Calculated properties

## SrCaCu4S4 (P2/m)
DD-r2SCANH with spin-orbit coupling results
theoretical energy band gap: 2.45 eV

## orthorhombic Na2PbI4 (Cmmm, No. 65)
r2SCAN+rVV10 results
calculated density: 4.83 g/cm³
energy relative to competing phases: 2 meV per atom
atomization energy per atom: 2.75 eV atom⁻¹

## Tl3Ge2F11 (I4/mmm)
HSE results
theoretical energy band gap: 6.18 eV

## PbSO4 (Pmn21)
HSE results
theoretical energy band gap: 5.92 eV

## monoclinic SrHf2TaN5 (Cm, No. 8)
GGA-PBEsol results
theoretical energy band gap: 1.09 eV

## rhombohedral IrPt2B2 (R3m, No. 160)
r²SCAN results
formation energy from the elements: -0.22 eV atom⁻¹

## monoclinic NaSi2O4(OH) (Pc, No. 7)
r²SCAN results
volume: 12.7 Å^3/atom

## tetragonal Tl3FeCl5 (I4/mcm, No. 140)
GGA-PBE results
volume: 30.3 Å^3/atom
experimental value: volume 28.89 Å³/atom (diffraction)

## triclinic Nb2Br7F3 (P-1, No. 2)
r2SCAN+rVV10 results
net magnetic moment μ: 0.00 μB per atom

## cubic Cu3MnS4 (P-43m, No. 215)
r²SCAN results
net magnetic moment μ: 0.00 μB per atom

## orthorhombic potassium monoferrite (Pna21, No. 33)
r²SCAN results
calculated density: 3.31 g/cm³
atomization energy per atom: 4.60 eV atom⁻¹

## rhombohedral K2Zr(BO3)2 (R-3m, No. 166)
r²SCAN results
shear modulus: 40 GPa
elastic modulus (E): 104 GPa

## orthorhombic yttrium orthocobaltite
GGA-PBE results
bulk modulus B: 197 GPa

## Hf(TeO3)2 (P21/c)
GGA-PBE results
volume: 21.6 Å^3/atom

## hexagonal NaGeN (P63mc, No. 186)
r2SCAN+rVV10 results
volume: 14.0 Å^3/atom

## rhombohedral vanadium trifluoride (R-3c, No. 167)
r2SCAN+U+rVV10 results
volume: 11.9 Å^3/atom
experimental value: volume 12.95 Å³/atom (diffraction)

## trigonal ThSiI (P-3m1, No. 164)
r2SCAN+rVV10 results
volume: 29.5 Å^3/atom

## triclinic diiron trioxide (P-1, No. 2)
r²SCAN results
calculated density: 4.91 g/cm³
energy relative to competing phases: 72 meV per atom
atomization energy per atom: 5.19 eV atom⁻¹
experimental value: Fe2O3 (hexagonal, R-3c): cohesive energy 4.9479 eV per atom (0 K); Fe2O3 (α (hematite), R-3c): density 5.26 g/cm³

## orthorhombic mercury monoxide
HSE results
theoretical Eg^dir: 2.86 eV

## orthorhombic La2TiO5
r²SCAN results
formation energy from the elements: -3.68 eV atom⁻¹

## cubic MgCoSb (F-43m, No. 216)
r²SCAN results
calculated density: 6.21 g/cm³
energy relative to competing phases: 199 meV per atom
atomization energy per atom: 3.10 eV atom⁻¹
N(EF): 0.90 per eV per atom

## monoclinic In2V2O7 (C2, No. 5)
r2SCAN+U results
formation energy from the elements: -2.08 eV atom⁻¹

## rock-salt cobaltous oxide (Fm-3m, No. 225)
r2SCAN+U+rVV10 results
saturation magnetization: 0.00 T
FM stabilisation energy against the most favourable competing order: -71 meV per magnetic atom

## tetragonal V2B (I4/m, No. 87), NM calculation
GGA-PBE results
calculated density: 5.91 g/cm³
atomization energy per atom: 6.24 eV atom⁻¹
N(EF): 0.68 per eV per atom

## KHSiO3 (Cmce)
r2SCAN+rVV10 results
calculated density: 2.53 g/cm³
energy relative to competing phases: -24 meV per atom
atomization energy per atom: 5.15 eV atom⁻¹

## hexagonal NaSrSb (P-62m, No. 189)
r²SCAN results
volume: 31.9 Å^3/atom

## tetragonal K3Rh8As4Te4 (I4/mmm, No. 139)
r2SCAN+rVV10 results
formation energy from the elements: -0.54 eV atom⁻¹

## pyroxene NaMnGe2O6
r2SCAN+U results
net magnetic moment μ: 0.40 μB per atom

## AcAs (Fm-3m)
HSEsol results
formation energy from the elements: -1.71 eV atom⁻¹

## rock-salt lithium chloride (Fm-3m, No. 225)
GGA-PBE results
net magnetic moment μ: 0.00 μB per atom

## spinel NiFeAlO4 (Imma, No. 74)
r2SCAN+U results
net magnetic moment μ: 1.00 μB per atom
experimental value: NiFeAlO4 (spinel, Fd-3m): saturation moment per atom 0.0914 μB

## tetragonal iron(III) oxyhydroxide (I41md, No. 109)
r2SCAN+U results
maximum local magnetic moment: 3.88 Bohr magnetons
saturation magnetization: 0.00 T
FM stabilisation energy against the most favourable competing order: -75 meV per magnetic atom
experimental value: FeO(OH) (α (goethite), Pnma): ordered moment 4 μB (for Fe); FeO(OH) (α, goethite, Pnma): saturation magnetisation 0.0025 T (298 K, approximate, weak ferromagnetism of antiferromagnet)